Computed values

MACE-MPA-0 (machine-learned potential) run on La3YS6 [P3m1] finished: min. optical phonon freq. at Γ (imag. as negative) = 47.26 cm-1
r²SCAN run on ordered Sn0.375Ge0.625 [Amm2] finished: formation enthalpy = 0.1 eV atom⁻¹
r²SCAN run on LaLuNb2O8 [Cm], +2% biaxial strain in the (001) plane, other dimensions held finished: calculated Eg (direct) = 3.502 eV
CHGNet 0.3.0+D3(BJ) (machine-learned potential) run on ordered WS1.25Se0.75 [P3m1], pressurized to 1.5 GPa finished: min. optical phonon freq. at Γ (imag. as negative) = 12.19 cm-1
r2SCAN0 run on Ga4Al2AsSb5 [P3m1] finished: calculated electronic band gap = 1.2 eV
PET-MAD-S 1.6 (machine-learned potential) run on Ba2AuN [R3m] (remark: without LO-TO splitting) finished: ω_max(Γ) = 328 cm-1
HSE06 run on V5Ga [Cmmm] finished: calculated electronic band gap = 0.0 eV
HSEsol run on InSn [I4_1/amd] finished: average volume per atom = 26 Å³/atom
r²SCAN run on Fr2NbSeCl5 [I4mm] finished: low-frequency dielectric constant = 6
SOGGA11 run on B2NP [I-42d] finished: bulk modulus = 253 GPa
HSE06 run on SnS2 [Pbca], keeping the ZrS2 lattice finished: calculated electronic band gap = 0.7 eV; vs expt.: unstrained SnS2 (2H polytype, hexagonal layered, P-3m1): band gap 2.48 eV (single crystal, 0 K, FTIR optical absorption)
PBEsol run on Pb3ZnSTe3 [R3m], on the lattice of Hg3ZnSTe3 finished: D(E) averaged from about 0.2 eV below to about 0.2 eV above EF = 0.409 states/eV per atom